Computed values

Calculations on Pd [#225] with DFT (LDA) (remark: doubtful) yield a mean density of states in a window of roughly ±0.4 eV centred on EF of 1.583 states/eV per atom.
Calculations on D022 TiAl3 [I4/mmm] with PET-OMat-S (machine-learned potential) yield a B0 of 100 GPa. In the lab, it shows a bulk modulus of 97 GPa (ultrasonic pulse echo).
Calculations on rocksalt FNa [#225] with DFT (LDA) (remark: without LO-TO splitting) yield a top zone-centre optical mode of 281 1/cm. Experimentally, it has a highest zone-centre phonon of 250.5 cm⁻¹.
With DFT (r2SCAN), we obtain for rock-salt CdTe [Fm-3m] a mean density of states in a window of roughly ±0.2 eV centred on EF of 0.332 states/eV per atom, an average electron speed at the Fermi level of 5.359 10⁵ m/s and an energy difference ΔE with respect to the zincblende phase of 173.6 meV atom⁻¹.
Calculations on chalcopyrite-type LiN2P (under an applied pressure of 15 GPa) with PBEsol+D3 yield a harmonic average of the effective mass of holes over crystal directions of 1.226 mₑ.
With DFT (PBEsol), we obtain for BGaNP [#156] (+2.4% biaxial strain parallel to (0001)) a harmonic average of the effective mass of holes over crystal directions of 0.380 mₑ, a Hill shear modulus of 111.9 GPa, a Hill-averaged Young's modulus of 265.1 GPa, an elastic stiffness constant C11 of 301.4 GPa and an elastic stiffness constant C12 of 50.64 GPa.
Calculations on AsMoSi [#129] with DFT (r2SCAN) yield a crystallographic density Dx of 7.169 g/cc, a nearest-neighbor distance averaged over all atoms of 2.561 Å, a cell length a of 3.461 Å, a c-axis lattice parameter of 7.694 Å and an average of the 9 shortest interatomic distances from the Mo site of 2.643 Å.
With DFT (PBEsol), we obtain for Al3NSb2 [#119] a mean density of states in a window of roughly ±0.2 eV centred on EF of 0.193 states/eV per atom.
With DFT (PBEsol), we obtain for zincblende BP (+1.5% biaxial strain parallel to (001)) a Hill shear modulus of 157.9 GPa, a Hill-averaged Young's modulus of 353.7 GPa, a total energy per atom referenced to zero strain of 6.073 meV atom⁻¹, an average in-plane normal stress (+ tensile, − compressive) of 5.541 GPa and a Poisson's ratio (Voigt–Reuss–Hill average) of 0.120. When unstrained BP (F-43m) is measured, the shear modulus is 136 GPa, the Young's modulus is 324 GPa and the Poisson's ratio is 0.15 (polycrystal, derived from nanoindentation modulus and X-ray bulk modulus).
With rSCAN, we obtain for ZB InP a harmonic average of the effective mass of holes over crystal directions of 0.164 mₑ. In the lab, it shows a hole mass of 0.64 m_e (weighted average).
With DFT (PBEsol), we obtain for 2H-LiNbS2 (under an applied pressure of 6 GPa) a relative volume variation of -5.861 %.
Calculations on GaAlN2 [R-3m] with DFT (PBEsol) yield an elastic stiffness constant C33 of 591.0 GPa, an elastic stiffness constant C44 of 148.5 GPa, a Poisson's ratio (Voigt–Reuss–Hill average) of 0.209, a polycrystalline P-wave velocity of 9.136 km s⁻¹, a speed of sound (shear waves, polycrystal) of 5.543 km s⁻¹ and a Debye temperature derived from elastic moduli of 881.9 K.
With PET-OMat-S (machine-learned potential), we obtain for B2 AuMg (-0.8% [001] uniaxial strain) (remark: without LO-TO splitting) a top zone-centre optical mode of 189 1/cm.
With DFT (r2SCAN), we obtain for Br4K2Pd [#123] (+2% [001] uniaxial strain) a CBM effective mass of 0.80 mₑ.
With LAK, we obtain for Sr2CaNSb [P4/mmm] (remark: doubtful: the cell and its end members may not have kept one structure) an enthalpy of mixing ΔH_mix from the Pm-3m end members Ca3NSb and Sr3NSb of 16.85 meV atom⁻¹.
Calculations on PbCl2 [Fm-3m] with DFT (PBEsol) (remark: without LO-TO splitting) yield a top zone-centre optical mode of 178 1/cm.